MgZnBr4 in P2/m by rSCAN -> calculated band gap 3.91 eV
Hf2SnGeO8 in Immm by PBE -> reciprocal of the direction-averaged inverse hole effective mass 1.735 mₑ
WC-type VN in P-6m2 by GFN1-xTB (tight binding) -> minimum optical phonon frequency ω_min at the Γ point (imaginary modes negative) 384.8 cm^-1
HfZrC2 in R-3m, +2.4% biaxial strain in the (11-20) plane by PBEsol -> V/N 12.9 A^3/atom
Sn2CO2 in I-4m2 by PBE -> V/N 15.1 A^3/atom
HfTiVN3 in I4mm, (001) biaxial strain, ε = +0.5% by MACE-MPA-0 (machine-learned potential) -> strain energy 0.821 meV atom⁻¹, average in-plane stress (σxx + σyy)/2 (tensile > 0) 2.529 GPa
TaWSe4 in P-6m2 by PBE+D3(BJ) -> V/N 20.4 A^3/atom
SrPbSn2O6 in P4/mmm by LDA (remark: doubtful: it includes the strain energy of another functional's geometry) -> formation energy -2.17 eV per atom
GdFe12C6 in R-3m by PBE+U -> V/N 9.4 A^3/atom
Ta2NbSi6 in C222 by PBEsol -> V/N 14.3 A^3/atom
Sr2TiMnO6 in P4/mmm, (001) biaxial strain, ε = -1.6% by PBE (remark: not the ground state) -> V/N 11.5 A^3/atom
Sr2OCl2 in Cmmm, with the lattice vectors of Sr2OBr2 by HSE06@PBE -> calculated minimum direct energy gap 5.153 eV
GeSn4S2Te3 in I4mm by PBEsol (remark: doubtful: the gap is so narrow that the bands may be crossed or inverted) -> calculated minimum direct energy gap 0.183 eV
high-temperature tetragonal NbPO5, (001)-plane biaxial strain: -3%, cell clamped out of plane by PBE -> minimum optical phonon frequency ω_min at the Γ point (imaginary modes negative) -109.8 cm^-1
PdAuAg6 in P4/mmm, (001)-plane biaxial strain: -2.4%, cell clamped out of plane by r2SCAN -> average nearest-neighbor distance 2.817 Å, shortest bond length from Pd to its first coordination sphere 2.817 Å, longest Pd–X distance (X = first-shell neighbor) 2.828 Å
MnO in R-3m by LDA -> largest local magnetic moment (spin contribution) 4.505 μB [experiment: ordered moment = 4.7 μB (NaCl type, rhombohedrally distorted, for Mn)]
CsCl-type ScAg by LDA -> V/N 18.6 A^3/atom [experiment: volume = 19.86 Å³/atom (diffraction)]
Pb5Ge2Si5 in P3m1 by LDA -> V/N 26.0 A^3/atom
NbTiSi2 in Pmmm by PBEsol -> calculated band gap 0.00 eV
BiSbO4 in P21/c by PBE+D3(BJ) (remark: doubtful: it includes the strain energy of another functional's geometry) -> formation energy -1.35 eV per atom
SnO2 in C2/c by PBE -> mass density 4.927 g/cm^3, average nearest-neighbor distance 1.986 Å, lattice parameter a 10.02 Å, b-axis lattice constant 5.600 Å, lattice parameter c 7.432 Å, ∠(a, c) of the conventional cell 103.0 deg [experiment: SnO2 (phase not stated): density = 6950 kg/m³ (tetragonal)]
Cs2Pb2Cl3Br3 in Pmm2 by revPBE -> reciprocal of the direction-averaged inverse hole effective mass 0.178 mₑ
CoAuSi4 in R-3m, (10-10) biaxial strain, ε = -0.8% by PBE -> out-of-plane strain normal to (10-10) 0.778 %
Cs2AgSbI6 in P4/mmm by PBE -> formation energy -0.91 eV per atom